Simulation summary

We ran PET-MAD (a learned potential that was trained on r2SCAN), at its own relaxed structure and not DFT's on Li3N in P6/mmm and found that its formation enthalpy is -0.45 eV atom⁻¹. Experimentally, it has a formation enthalpy of -164.8 kJ/mol (hexagonal, 298 K).
When defect chalcopyrite CdIn2Te4 (on the r2SCAN+rVV10 structure) is calculated with HISS, the theoretical band gap is 1.95 eV. In the lab, it shows a band gap of 1.15 eV (293 K, indirect, unpolarized, optical absorption).
When F12 H24 N6 O12 S3 Sb4 in P3 is calculated with r2SCANh, the formation enthalpy is -1.32 eV atom⁻¹.
We ran AM05 on B4 Cr3 in Immm and found that its atomic volume is 7.8 A^3/atom. Experiment gives it a volume of 8.20 Å³/atom (diffraction).
We ran optB88-vdW on ilmenite-type CoTiO3 and found that its theoretical E_g^dir is 0.22 eV.
When 2H-MoSe2 is calculated with revPBE+D3, the formation enthalpy is -0.68 eV atom⁻¹. In experiments on it, the formation enthalpy is -234.2 kJ/mol, or -0.8091 eV/atom (powder, 298.15 K, fluorine-combustion calorimetry).
When rhombohedral TiF3 in R-3c is calculated with LAK, the atomic volume is 13.7 A^3/atom. Measurements on TiF3 (R-3c) find a volume of 14.53 Å³/atom (diffraction).
When tetragonal CsO2 is calculated with r2SCAN0, the atomic volume is 23.5 A^3/atom. Measurements on CsO2 (I4/mmm) find a volume of 24.55 Å³/atom (diffraction).
When hexagonal YAlO3 in P63/mmc is calculated with revTPSS, the atomic volume is 11.9 A^3/atom. Experiment gives it a volume of 12.34 Å³/atom (diffraction).
When tolbachite (CuCl2) is calculated with optB88-vdW, the formation enthalpy is -0.72 eV atom⁻¹. Experiment gives it a formation enthalpy of -216 kJ/mol (monoclinic).
When B1 Fe1 O4 Pb1 in Pnma is calculated with MS2, the single-crystal elastic constant C33 is 151 GPa, the single-crystal elastic constant C44 is 87.7 GPa and the single-crystal elastic constant C66 is 58.0 GPa.
When α-TiAu is calculated with rVV10, the cell parameter a is 3.364 Å and the lattice parameter c is 6.180 Å. In experiments on TiAu (P4/nmm), a = 3.335, c = 6.028 Å.
We ran PBEsol on B4 Mn1 in P21/c and found that its single-crystal elastic constant C33 is 558 GPa, its single-crystal elastic constant C44 is 247 GPa and its single-crystal elastic constant C66 is 244 GPa.
We ran revPBE on P2 Pd3 S8 in P-3m1 (remark: it relaxed far from the starting structure) and found that its atomic volume is 42.8 A^3/atom. In experiments on it, the volume is 22.54 Å³/atom (diffraction).
We ran optB88-vdW on Cs5P5Se12 in P-4 and found that its theoretical E_g^dir is 1.31 eV. Experimentally, Cs5P5Se12 (P-4) has an optical gap of 2.17 eV (approximate, absorption edge).
We ran G0W0 from HSE06 on I4 Se1 Tl6 in P4/mnc (on the r2SCAN+rVV10 structure) and found that its theoretical E_g^dir is 2.55 eV. When I4 Se1 Tl6 (P4/mnc) is measured, the band gap is 1.86 eV (tetragonal, direct).
When ZnTe in F-43m is calculated with r2SCAN0, the high-frequency dielectric constant ε_∞ is 6.90. Experimentally, it has an electronic permittivity of 7.28 (sphalerite).
We ran optB86b-vdW on Bi2 Ca1 Mg2 in P-3m1 and found that its atomic volume is 29.8 A^3/atom. Measurements on it find a volume of 29.57 Å³/atom (173 K, diffraction).
We ran PBE0 on Eu1 Ga2 Se4 in Fddd and found that its formation enthalpy is -1.22 eV atom⁻¹.
We ran G0W0 from r2SCAN on Pr2Te4O11 in C2/c (on the r2SCAN structure) (remark: 4f levels left out) and found that its theoretical E_g^dir is 5.55 eV.
When CrBr3 in R-3 is calculated with rev-vdW-DF2, the theoretical band gap is 1.33 eV. In experiments on it, the optical gap is 1.68 eV (4.2 K, optical absorption).
When olivine LiFePO4 is calculated with revPBE, the theoretical E_g^dir is 0.59 eV.
When Al6 Be1 O10 in P21/c is calculated with HSEsol, the theoretical E_g^dir is 7.54 eV.
When CrB-type YSi is calculated with vdW-DF-cx, the atomic volume is 21.2 A^3/atom.